{"formula": "In2AlP2As", "sg": "Imm2, #44", "case": "uniaxially strained by -2% along [010]", "xc": "LDA (VWN)", "calculated E_g [eV]": 0.8}
{"formula": "Ti2Pd2GeSi", "sg": "Pmn21", "xc": "vdW-DF-C09", "remark": "doubtful: it includes the strain energy of another functional's geometry", "ΔH_f [eV/atom]": -0.8}
{"formula": "Mg3Cd3S5Se", "sg": "P3m1, #156", "xc": "GGA-PBE", "hole effective mass (harmonic mean over directions) [mₑ]": 0.546, "G_H [GPa]": 17.67, "polycrystalline Young's modulus (Hill) [GPa]": 47.69, "C11 [GPa]": 78.08, "C12 [GPa]": 43.80}
{"formula": "AlIn3N4", "sg": "Cm, #8", "case": "under biaxial strain of -1.5% in the (010) plane", "xc": "GFN1-xTB (tight binding)", "average volume per atom [Å3/atom]": 16}
{"formula": "InAlN2", "sg": "P3m1, #156", "xc": "GW (G₀W₀@PBE)", "calculated E_g [eV]": 1.7, "measured": "Al0.5In0.5N (alloy, wurtzite, P63mc): optical gap 2.56 eV (film, sputtered on sapphire, degenerate n-type 10^20-10^21 cm-3, Burstein-Moss shifted)"}
{"formula": "CaHfO2F2", "sg": "R3m, #160", "xc": "GGA-PBEsol", "remark": "doubtful: it includes the strain energy of another functional's geometry", "ΔH_f [eV/atom]": -3.7}
{"formula": "Ti2N2O", "sg": "Cmc21, #36", "case": "under biaxial strain of -1% in the (100) plane", "xc": "GGA-PBEsol", "elastic strain energy [meV per atom]": 1.339, "half-trace of the in-plane stress tensor (compression negative) [GPa]": -1.134}
{"formula": "HfNbC2", "sg": "P4/mmm, #123", "xc": "r²SCAN", "DOS within ~0.2 eV of E_F [states/eV per atom]": 0.281, "average v_F [10⁵ m/s]": 7.560, "G_H [GPa]": 206.7, "polycrystalline Young's modulus (Hill) [GPa]": 498.6, "C11 [GPa]": 550.5, "C12 [GPa]": 171.1}
{"formula": "CdGa2O4", "sg": "R3m, #160", "xc": "MACE-MPA-0 (machine-learned potential)", "ΔH_f [eV/atom]": -1.7, "measured": "CdGa2O4 (Fd-3m): formation enthalpy -324.1 kcal/mol, or -2.008 eV/atom (298 K)"}
{"formula": "IrNiGeSi", "sg": "Pmc21, #26", "xc": "LDA", "average volume per atom [Å3/atom]": 13}
{"formula": "RuAg", "sg": "P-6m2, #187", "xc": "PET-OMat-S (machine-learned potential)", "average volume per atom [Å3/atom]": 16}
{"formula": "PbSiC2", "sg": "I-42d, #122", "xc": "GGA-PBE", "average volume per atom [Å3/atom]": 14}
{"formula": "Au3In4Sn2", "sg": "P-3m1, #164", "case": "P-3m1 ordered phase, 33% dissimilar pairs", "xc": "GGA-PBEsol", "remark": "doubtful", "configurational energy (P3m1 ordering taken as zero) [meV per atom]": 1.579}
{"formula": "InGaAlAs3", "sg": "P3m1, #156", "xc": "HSE06", "calculated E_g [eV]": 1.0}
{"formula": "RbAgF3", "sg": "Pm-3m, #221", "case": "uniaxially strained by -0.5% along [111]", "xc": "SevenNet-0 (machine-learned potential)", "remark": "without LO-TO splitting", "highest-frequency Γ mode without LO–TO splitting [cm-1]": 330, "measured": "unstrained RbAgF3 (tetragonal distorted perovskite, I4/mcm): highest zone-centre phonon 477 cm⁻¹ (powder, 300 K, Raman)"}
{"formula": "LaYGeI2", "sg": "R3m", "case": "+1% biaxial strain in the (0001) plane", "xc": "PBE+D3(BJ)", "elastic strain energy [meV per atom]": 1.475, "half-trace of the in-plane stress tensor (compression negative) [GPa]": 0.714}